DFT-PBEsol gives trigonal ordered YIn0.5Ga0.5O3 (P-3m1) (lattice fixed to that of Sc2InGaO6) a mean nearest-neighbour distance of 2.069 Å and a mean Y-site bond distance (CN = 5) of 2.055 Å. DFT-PBEsol predicts that monoclinic Ga3B3As2Sb4 (Cm) has a formation enthalpy of 0.17 eV per atom. DFT-PBEsol gives trigonal yttrium scandium gallium nitride YScGaN3 (P3m1) a total (electronic + ionic) dielectric constant of 50.3. DFT-PBEsol gives Na3BS3 (C2/c) a total (electronic + ionic) dielectric constant of 12.8. In experiments on unstrained MnBi2Se4 (C2/m), the ordered moment is 3.45 μB (single crystal, for Mn, 4.2 K, single-crystal neutron diffraction). DFT-PBEsol gives monoclinic manganese bismuth selenide MnBi2Se4 (C2/m) (ε_biax = -0.5% in the (001) plane) a max. atomic spin moment m_s of 4.068 Bohr magnetons, an energy difference ΔE with respect to the unstrained lattice of 0.401 meV per atom and a half-trace of the in-plane stress tensor (compression negative) of -0.425 GPa. PET-OMat-S (machine-learned potential) predicts that monoclinic Zn6S2Se3Te (Cm) (uniaxial strain ∥ [010]: -3.6%) has an average volume per atom of 22.9 Å³/atom. In experiments on W (Im-3m), the volume is 15.85 Å³/atom (298 K, diffraction). DFT (r2SCAN) gives body-centered cubic W an average volume per atom of 16.0 Å³/atom. DFT-PBE predicts that Al2SeS (Pmn21) (+1.6% uniaxial strain along [100], other dimensions held) has a calculated E_g^dir of 1.738 eV. revPBE gives a sheet of HfSnSiGeTe8 (remark: doubtful: the gap is so narrow that the bands may be crossed or inverted) a calculated E_g^dir of 0.159 eV. SevenNet-l3i5 (machine-learned potential) predicts that rhombohedral intermetallic CoNi2Cu2 (R3m) has an isotropic shear modulus μ (Hill approximation) of 64.14 GPa, a modulus of elasticity (Hill average) of 174.1 GPa, a single-crystal elastic constant C11 of 322.6 GPa, a single-crystal elastic constant C12 of 165.0 GPa, a single-crystal elastic constant C13 of 136.3 GPa and a single-crystal elastic constant C33 of 311.1 GPa. DFT (r2SCAN) gives monoclinic SnMgSiGeN4 (Cm) ((001) plane strained biaxially by +2%, remaining dimensions unchanged) a calculated band gap of 1.43 eV. rev-vdW-DF2 predicts that trigonal WNbSe2Te2 (P3m1) has a formation enthalpy of -0.45 eV per atom. SevenNet-l3i5 (machine-learned potential) predicts that hexagonal ordered Ba0.5Sr0.5TiS3 (P-6m2) has a lowest zone-center optical phonon frequency (negative if imaginary) of -110.6 cm⁻¹. DFT-PBEsol predicts that W3Nb (Pm-3m) (remark: doubtful: the cell is unstable against strain in DFT) has a single-crystal elastic constant C11 of -42.97 GPa, a single-crystal elastic constant C12 of 424.1 GPa and a single-crystal elastic constant C44 of -195.1 GPa. MACE-MPA-0 (machine-learned potential) gives tetragonal lutetium niobium oxide LuNbO4 (P-4m2) an average volume per atom of 11.3 Å³/atom. DFT (LDA) predicts that trigonal hafnium tin selenide HfSnSe4 (P-3m1) (under 1.5 GPa) has an average volume per atom of 23.1 Å³/atom.